C10H8ClN3O2 (P-1): calculated and measured properties

Volume
- calculated, r2SCAN+rVV10: 10.63 Å³/atom
- experiment: 11.29 Å³/atom (294 K, diffraction)